Computed values

| formula | space group | system | method | remark | result | expt. |
|---|---|---|---|---|---|---|
| AgPd2W | P4/mmm | biaxially strained by -0.75% in the (001) plane | r2SCAN meta-GGA | without LO-TO splitting | maximum zone-center phonon frequency (no LO-TO splitting) 210 cm⁻¹ | - |
| PdCuAu6Sc4 | I4mm | - | SevenNet-0 (machine-learned potential) | - | volume 18.2 A^3/atom | - |
| Au3Hf | R-3m | - | r2SCAN+D3(BJ) | - | volume 18.2 A^3/atom | - |
| W3ZrGe2 | I4mm | - | DFT-LDA | - | DOS near E_F (about ±0.2 eV) 0.433 states/eV per atom | - |
| SnCoLiNaO4 | P2/m | - | MACE-MPA-0 (machine-learned potential) | - | isotropic shear modulus μ (Hill approximation) 41.06 GPa; E_Hill 107.0 GPa; ω_max(Γ) of the simulation cell 532.6 cm⁻¹; Poisson's ratio from the Hill-averaged bulk and shear moduli 0.302; polycrystalline longitudinal sound velocity 5.380 km s⁻¹; v_t (polycrystal) 2.863 km s⁻¹ | - |
| ordered In0.8Al0.2Sb | R3m | - | PET-OMAD-S (machine-learned potential) | - | formation energy -0.07 eV atom⁻¹ | - |
| MnP-type NiSi | Pnma | -1% uniaxial strain parallel to [100] | GFN1-xTB (tight binding) | doubtful: it relaxed to a cell whose proportions differ from the given one's by over 8% | strain energy 0.613 meV atom⁻¹; stress along the uniaxial loading direction (positive for tension) -0.719 GPa | - |
| SnZrBa2O6 | Fm-3m | - | WC | - | ω_max(Γ) of the simulation cell 770.9 cm⁻¹ | - |
| ordered Mg0.4Zn0.2Cd0.4S | Imm2 | - | DFT (PBEsol) | - | bulk modulus B_0 63 GPa | - |
| W3Ta | Pm-3n | - | MS2 | doubtful: it includes the strain energy of another functional's geometry | formation energy 0.13 eV atom⁻¹ | - |
| SO3 | P21/c | biaxially strained by +2% in the (010) plane | PET-OMAD-S+D3(BJ) (machine-learned potential) | - | volume 13.8 A^3/atom | unstrained SO3 (P21/c): volume 13.78 Å³/atom (diffraction) |
| ScRhPt2 | P4/mmm | - | optB88-vdW | - | Debye characteristic temperature from elastic data 352.6 K | - |
| MgCaSe2 | R-3m | - | AM05 | - | volume 23.1 A^3/atom | - |
| ordered In0.5Al0.5P0.75As0.25 | P-4m2 | +3% uniaxial strain parallel to [110] | PET-MAD-S 1.6 (machine-learned potential) | - | strain energy 4.714 meV atom⁻¹; stress along the uniaxial loading direction (positive for tension) 2.176 GPa | - |
| Ca2AgCd | Fm-3m | on the lattice of Ca2AgIn | OFR2 | - | DOS near E_F (about ±0.2 eV) 0.787 states/eV per atom; average electron speed at the Fermi level 6.063 10⁵ m/s | - |
| ordered InP0.25As0.25Sb0.5 | Pmm2 | biaxially strained by +1% in the (001) plane | DFT (PBEsol) | - | volume 30.8 A^3/atom | - |
| MgTe | F-43m | - | DFT (PBEsol) | without LO-TO splitting | maximum zone-center phonon frequency (no LO-TO splitting) 238 cm⁻¹ | MgTe (phase not stated): zone-centre TO phonon 235 cm⁻¹ (300 K, Raman spectroscopy) |
| Al2MgSe4 | P-42m | - | HSE06 hybrid DFT | - | theoretical energy band gap 3.07 eV | - |
| In2NiPd | Fm-3m | - | DFT (PBEsol) | - | DOS near E_F (about ±0.2 eV) 0.394 states/eV per atom; average electron speed at the Fermi level 8.801 10⁵ m/s; isotropic shear modulus μ (Hill approximation) 33.94 GPa; E_Hill 94.09 GPa; elastic stiffness coefficient c11 157.5 GPa; elastic stiffness coefficient c12 127.5 GPa | - |
| AlSc2YN4 | R-3m | biaxially strained by +0.8% in the (10-10) plane | r2SCAN+D3(BJ)-ATM | - | volume 11.4 A^3/atom | - |
| ordered GaTe0.75Se0.25 | P3m1 | P = 6 GPa | r2SCAN+D3(BJ) | - | cell length a 3.861 Å; lattice parameter c 15.60 Å; D_calc 6.109 g/cm3; average nearest-neighbor distance 2.459 Å; distance from tellurium to the closest atom in its first coordination shell 2.581 Å; d_max from Te to its first coordination shell 2.585 Å | - |
| ordered Hg0.25Mg0.75S0.25Te0.75 | Amm2 | - | MACE-MPA-0 (machine-learned potential) | - | volume 32.6 A^3/atom | - |
| ordered WSe0.5S0.5Te | Pm | - | DFT-LDA | doubtful: it includes the strain energy of another functional's geometry | formation energy -0.36 eV atom⁻¹ | - |
| Sr3Ba3S2Se4 | Cm | - | r2SCAN meta-GGA | - | harmonic average of the effective mass of holes over crystal directions 0.582 m_0; E_mix (ref. Ba3SSe2 and Sr3SSe2, both P-3m1) 21.83 meV atom⁻¹ | - |
| TaNbMoAl | P4mm | - | DFT (PBEsol) | - | DOS near E_F (about ±0.2 eV) 0.648 states/eV per atom; average electron speed at the Fermi level 3.484 10⁵ m/s; isotropic shear modulus μ (Hill approximation) 77.25 GPa; E_Hill 204.3 GPa; elastic stiffness coefficient c11 270.1 GPa; elastic stiffness coefficient c12 156.9 GPa | - |
| CsBrF2 | R-3m | biaxially strained by -0.75% in the (0001) plane | DFT (PBEsol) | - | lowest optical phonon frequency at Γ (imaginary shown as negative) 69.09 cm⁻¹; relative permittivity ε_r (electronic contribution, averaged over directions) 2.776; directionally averaged long-wavelength refractive index 1.666; birefringence Δn (n_e − n_o) 0.225 | - |
| Al3As2P | Imm2 | - | DFT (PBEsol) | without LO-TO splitting | maximum zone-center phonon frequency (no LO-TO splitting) 419 cm⁻¹ | - |
| Zn2YCaGe2 | P-3m1 | in the CaYCu2Ge2 lattice | HSE06 hybrid DFT | - | lowest optical phonon frequency at Γ (imaginary shown as negative) 64.81 cm⁻¹ | - |
| Ge2Si | P3m1 | - | DFT (PBEsol) | - | volume 21.7 A^3/atom | - |
| ordered BeZn0.5Cd0.5Se2 | Pm | - | DFT (PBEsol) | - | isotropic shear modulus μ (Hill approximation) 32.61 GPa; E_Hill 84.02 GPa; ω_max(Γ) of the simulation cell 530.2 cm⁻¹; E_mix (ref. BeZnSe2 and BeCdSe2, both Pmn21) 5.911 meV atom⁻¹; Poisson's ratio from the Hill-averaged bulk and shear moduli 0.288; polycrystalline longitudinal sound velocity 4.611 km s⁻¹ | - |
| AlNbZr | P63/mmc | - | HSE06 hybrid DFT | without LO-TO splitting | maximum zone-center phonon frequency (no LO-TO splitting) 353 cm⁻¹ | - |
| CuYSrSe3 | Cmcm | - | DD-r2SCANH | - | theoretical min. direct gap 2.514 eV | - |